First-principles data

TiWC (space group R3m) by DFT (PBEsol) (remark: without LO-TO splitting) → highest-frequency Γ mode without LO–TO splitting 703 1/cm
B1 AgCl, P21/m symmetry prior to optimization by DFT-LDA → atomic volume 19.2 Å³/atom [experiment: volume = 21.33 Å³/atom (diffraction)]
Ag2S (space group Pn-3m) by PET-OMat-S (machine-learned potential) → atomic volume 26.9 Å³/atom [experiment: Ag2S (P21/c): volume = 18.93 Å³/atom (diffraction)]
CrB-type VB (space group Cmcm) by DFT (PBEsol) → crystal density 5.792 g/cm³, mean nearest-neighbor separation 1.998 Å, a-axis lattice constant 3.015 Å, b-axis length 7.971 Å, lattice constant c 2.947 Å, avg. NN distance at the V site (7 neighbors) 2.239 Å [experiment: density = 5.44 g/cm³ (CrB type, pycnometry), a = 3.1, b = 8.17, c = 2.98 Å (diffraction, on the paper's own axes)]
Y₂C (space group R-3m), [0001] axis strained uniaxially by +1.5% by DFT (PBEsol) → DOS within ~0.2 eV of EF 0.919 states/eV per atom, avg. Fermi velocity vF 2.362 10⁵ m/s, Drude plasma energy ħω_p averaged over directions 2.622 eV, ab-plane unscreened plasma frequency 2.974 eV, ρ0λ averaged over transport directions 17.69 10⁻¹⁶ Ω m², basal-plane resistivity scaling figure of merit (ρ0λ) 14.03 10⁻¹⁶ Ω m²
TaSiC₂ (space group P-4m2) by DFT (PBEsol) → DOS within ~0.2 eV of EF 0.506 states/eV per atom, avg. Fermi velocity vF 4.176 10⁵ m/s, Hill-averaged shear modulus GH 58.05 GPa, aggregate Young's modulus Y (VRH) 159.2 GPa, elastic stiffness constant C11 362.4 GPa, elastic stiffness constant C12 95.33 GPa
Nb (space group Im-3m), -2% uniaxial strain along [110] by PW91 → DOS within ~0.2 eV of EF 1.522 states/eV per atom, avg. Fermi velocity vF 5.551 10⁵ m/s
CsCl-type CsI (space group Pm-3m) by PET-OMAD-S (machine-learned potential) → VRH Poisson's ratio 0.226, polycrystalline longitudinal sound velocity 2.203 km/s, shear sound speed (polycrystalline) 1.311 km/s, Debye temperature ΘD from the average sound velocity 120.9 K [experiment: Poisson's ratio = 0.26 (CsCl type), longitudinal speed of sound = 2.225 km/s (CsCl type, 286 K, Hill average from single-crystal constants, ultrasonic pulse), transverse speed of sound = 1.276 km/s (CsCl type, 286 K, Hill average of single-crystal elastic constants, ultrasonic pulse), Debye temperature = 127 K (CsCl type, 298 K)]
beta-Sn by r2SCAN meta-GGA → DOS within ~0.2 eV of EF 0.444 states/eV per atom, avg. Fermi velocity vF 13.31 10⁵ m/s, Drude plasma energy ħω_p averaged over directions 9.047 eV, ab-plane unscreened plasma frequency 9.259 eV, Drude plasma energy ħω_p along the c axis 8.606 eV, ρ0λ averaged over transport directions 8.585 10⁻¹⁶ Ω m²
InBN2 (space group P-4m2) by DFT (PBEsol) (remark: doubtful) → static dielectric constant κ 18.0
rock-salt SrS by DFT (PBEsol) (remark: without LO-TO splitting) → highest-frequency Γ mode without LO–TO splitting 185 1/cm [experiment: zone-centre TO phonon = 194 cm⁻¹ (NaCl type)]
rhombohedral Sb (space group R-3m) by DFT (PBEsol) → a-axis lattice constant 4.320 Å, lattice constant c 11.07 Å, crystal density 6.782 g/cm³, mean nearest-neighbor separation 2.926 Å, d_min(Sb–first shell) 2.926 Å, longest Sb bond length in the first coordination shell 2.926 Å [experiment: a = 4.31, c = 11.279 Å (powder, 298 K), density = 6697 kg/m³ (α, 298 K)]
3C-SiC (space group F-43m), +1% biaxial strain in the (110) plane by revPBE+D3 (remark: doubtful) → average electron effective mass 0.30 m0 [experiment: unstrained SiC (zincblende, F-43m): electron mass = 0.31 m_e]
ordered Hf₀.₂₅Ti₀.₇₅C (space group P4/mmm) by DFT (PBEsol) → elastic stiffness constant C33 553.5 GPa, elastic stiffness constant C44 170.3 GPa, VRH Poisson's ratio 0.207, polycrystalline longitudinal sound velocity 8.338 km/s, shear sound speed (polycrystalline) 5.066 km/s, Debye temperature ΘD from the average sound velocity 760.0 K
Li₂CN₂ (space group I4/mmm) by DFT-LDA → calculated E_gap 3.41 eV
CuNiAl₃ (space group P3m1) by PET-OMat-S (machine-learned potential) → Hill-averaged shear modulus GH 78.50 GPa, aggregate Young's modulus Y (VRH) 193.3 GPa, elastic stiffness constant C11 221.8 GPa, elastic stiffness constant C12 77.10 GPa, elastic stiffness constant C13 51.64 GPa, elastic stiffness constant C33 274.4 GPa
CaCd₂ (space group P6/mmm) by DFT (PBE) → atomic volume 26.6 Å³/atom
CaMg₂Bi₂ (space group P-3m1) by DFT (PBEsol) → heat of formation -0.57 eV/atom
MgZn₂O₃ (space group I4/mmm), [001] axis strained uniaxially by -1.5% by PET-OMat-S (machine-learned potential) → lattice thermal conductivity at 300 K, averaged over x, y and z 8.505 W/mK, κL (⊥ c, 300 K) 8.822 W/mK, orientation-averaged phonon thermal conductivity at 300 K for isotopically pure material 8.586 W/mK
BaAgAs (space group P6₃/mmc) by PET-OMAD-S (machine-learned potential) → atomic volume 26.9 Å³/atom [experiment: volume = 27.32 Å³/atom (diffraction)]
antiperovskite Ni₃InN by DFT (PBEsol) → DOS within ~0.2 eV of EF 0.363 states/eV per atom, Drude plasma energy ħω_p averaged over directions 2.905 eV, ρ0λ averaged over transport directions 20.29 10⁻¹⁶ Ω m²
hcp Ca (space group P6₃/mmc), initial structure: hcp by DFT (PBEsol) → crystal density 1.632 g/cm³, mean nearest-neighbor separation 3.853 Å, a-axis lattice constant 3.853 Å, lattice constant c 6.344 Å, minimum Ca–neighbor distance d_min 3.853 Å [experiment: a = 3.99 Å (hcp, Mg type); Ca (α, Fm-3m): density = 1.55 g/cm³ (300 K)]
anatase TiO₂, P = 7.5 GPa by GFN1-xTB (tight binding) (remark: doubtful) → directional harmonic mean hole mass ⟨1/mh*⟩⁻¹ 2.579 m0 [experiment: TiO2 (anatase, I41/amd) at ambient pressure: hole mass = 0.8 m_e (298 K)]
ordered Sc₀.₅In₀.₅N (space group P-4m2), (001) biaxial strain, ε = +1% by rSCAN → atomic volume 15.1 Å³/atom
zinc-blende AlP, (001) biaxial strain, ε = +1% by r2SCAN meta-GGA → atomic volume 20.7 Å³/atom
Nb₂CAs MAX phase by DFT-LDA → DOS within ~0.2 eV of EF 0.362 states/eV per atom
tetragonal CsO₂ (space group I4/mmm), (110) biaxial strain, ε = +1% by r2SCAN meta-GGA → atomic volume 23.4 Å³/atom [experiment: unstrained CsO2 (I4/mmm): volume = 24.55 Å³/atom (diffraction)]
CaCN₂ (space group R-3m) by DFT (PBEsol) → calculated Eg^dir 4.272 eV
Al₄N₃As (space group R3m) by PET-MAD-S 1.6 (machine-learned potential) → heat of formation -1.06 eV/atom
ZnO (space group F-43m), at 15 GPa by GW (G0W0 from PBEsol) → calculated E_gap 2.07 eV [experiment: ZnO (zinc blende, F-43m) at ambient pressure: band gap = 3.27 eV]
antiperovskite Sr3NSb (space group Pm-3m) by DFT (PBEsol) (remark: without LO-TO splitting) → highest-frequency Γ mode without LO–TO splitting 237 1/cm
BeZnSe₂ (space group R3m) by PBE0@PBE → calculated Eg^dir 4.129 eV